When O substituting for N in Ti2CN [R-3m] (1 in 7) is calculated with DFT-r2SCAN, the density of states N(E) averaged over approximately EF ± 0.4 eV is 0.319 states/eV per atom.

When a thin film exposing the (0001) face of Ru (approximately 11 Å thick, with Ir on the outermost Ru sites) is calculated with BLYP, the density of states N(E) averaged over approximately EF ± 0.2 eV is 1.173 states/eV per atom.

When K3BiS4 [Cmc21] is calculated with PBE+D3 (remark: doubtful), the direction-averaged hole mass mh (harmonic mean) is 1.672 m_0.

We ran HSE06@PBE on TaAlO4 [I41md] and found that its calculated VBM–CBM gap is 4.57 eV.

We ran PW91 on Zn6Sr3SbAs5 [P31m] and found that its E_f is -0.65 eV/atom.

When a neutral silicon antisite on the cobalt site (Si_Co) in NiCoSi4 [C2/m] (supercell size: 36 atoms) is calculated with DFT-r2SCAN, the density of states N(E) averaged over approximately EF ± 0.4 eV is 0.253 states/eV per atom.

When SnGe2SeTe2 (11-20) [P3m1] (t_film = 6.3 Å) is calculated with LAK (remark: doubtful: it includes the strain energy of another functional's geometry), the surface energy is 0.31 J/m^2.

When AlGaPSb (11-20) [P3m1] (t_film = 4.1 Å) is calculated with DFT-PBEsol, the mean nearest-neighbor separation is 2.376 Å, the height difference between the highest and lowest nuclei in the film is 3.005 Å and the shortest interatomic distance d_min is 2.288 Å.

We ran DFT (LDA) on ZrS [P4/nmm] and found that its density of states N(E) averaged over approximately EF ± 0.2 eV is 0.647 states/eV per atom.

We ran DFT-PBE on ZnMg2O3 (001) [Immm] (t_film = 9.1 Å) and found that its mean nearest-neighbor separation is 2.047 Å, its height difference between the highest and lowest nuclei in the film is 7.556 Å and its shortest interatomic distance d_min is 2.005 Å.

When Ga5AlAs6 [Cm] is calculated with PET-OMat-S (machine-learned potential), the bulk modulus K is 61 GPa.

When Zn2CdMgO4 [Pm] is calculated with DFT-PBEsol, the E_mix (ref. CdZnO2 and MgZnO2, both P3m1) is -1.968 meV/atom.

We ran DFT-HSE06 on a neutral molybdenum-site vacancy (V_Mo) in MoWSTe3 [P3m1] (supercell size: 24 atoms) (remark: doubtful: the moment doesn't fit the electron count, so bands are partly filled on this k-mesh) and found that its calculated electronic gap between occupied and empty levels is 0.000 eV, its total magnetization of the cell is 1.5 μB and its highest spin moment of any atom is 0.440 μB.

We ran SCAN on a neutral oxygen interstitial defect (O_i) in Rb2SbCl6 [Fm-3m] (pure-element reservoirs, 36-atom supercell) (remark: doubtful: it includes the strain energy of another functional's geometry) and found that its formation enthalpy is 0.12 eV.

We ran HSE03 on a sheet of O1-NiO2 [P-3m1] (2 layers) and found that its electron affinity (EA) is 7.01 eV.

When Pa2SO3 [Pn-3m] is calculated with DFT-PBEsol, the density of states N(E) averaged over approximately EF ± 0.4 eV is 1.236 states/eV per atom and the maximum zone-centre vibrational frequency of the computational cell is 429.3 cm⁻¹.

We ran DFT-PBE on YSc3Al2N6 [Pm] and found that its electron effective mass m* is 0.53 m_0.

We ran PBE+D3(BJ) on bismuth incorporated on the selenium sublattice (Bi_Se) (site 2 of 5) in PtSSe [P3m1] (Bi doping level: 20%) and found that its density of states N(E) averaged over approximately EF ± 0.4 eV is 0.268 states/eV per atom.

When SnSi2Ge3 [Imm2] is calculated with DFT-PBE, the cell length a is 4.096 Å, the b-axis lattice constant is 4.107 Å and the cell length c is 17.43 Å.

We ran revPBE on a neutral indium-site vacancy (V_In) (site 1 of 3) in In3GaO6 [R3] (supercell size: 40 atoms) and found that its total magnetization of the cell is 3 μB and its highest spin moment of any atom is 0.451 μB.

We ran DFT-PBEsol on a nanosheet of Sn2HfTe5Se and found that its density of states N(E) averaged over approximately EF ± 0.4 eV is 0.326 states/eV per atom.

We ran DFT-PBEsol on TiZrFe2Bi2Pb2O12 [C2] (remark: not the ground state) and found that its mean atomic volume is 13.6 A^3/atom.

We ran DFT-PBE on the (11-20) surface of MgCdTe2 [R3m] (4.6 Å film) and found that its mean nearest-neighbor separation is 2.755 Å, its height difference between the highest and lowest nuclei in the film is 2.839 Å and its shortest interatomic distance d_min is 2.738 Å.

When a neutral bismuth antisite on the antimony site (Bi_Sb) (site 1 of 2) in GeBi2Sb2Te7 [P3m1] (pure-element reservoirs, 36-atom supercell) is calculated with DFT (LDA), the formation enthalpy is -0.21 eV.

We ran PW91 on Cl substituting for C in V2AlC MAX phase [P63/mmc] (12.5% Cl) and found that its density of states N(E) averaged over approximately EF ± 0.4 eV is 0.612 states/eV per atom.

When BaNaP [P-62m] is calculated with DFT-PBE, the mean atomic volume is 29.0 A^3/atom. In the lab, it shows a volume of 28.37 Å³/atom (diffraction).

When a nanosheet of CrSiTe3 is calculated with DFT-PBE, the E_f is -0.17 eV/atom.

We ran DFT-PBE on fluorite-type Al2Pt (110) [Fm-3m] (t_film = 4.2 Å) and found that its WF is 4.52 eV.

We ran MACE-MPA-0 (machine-learned potential) on the (11-20) surface of CoFe [R-3m] (5.0 Å film) and found that its surface energy is 2.27 J/m^2.

We ran r2SCAN0 on TaAsO5 [P4/nmm] and found that its calculated widest gap in the density of states around EF is 6.201 eV and its calculated electronic gap between occupied and empty levels is 6.201 eV.

We ran DFT-PBEsol on vanadium incorporated on the tellurium sublattice in Cu2Na2TeO6 [C2/m] (1 out of 4) (remark: doubtful) and found that its energy of substitution is -2.98 eV.

We ran DFT-PBE on the (10-10) surface of Hf2ZrCN2 [P-3m1] (11.2 Å film) and found that its density of states N(E) averaged over approximately EF ± 0.2 eV is 0.275 states/eV per atom.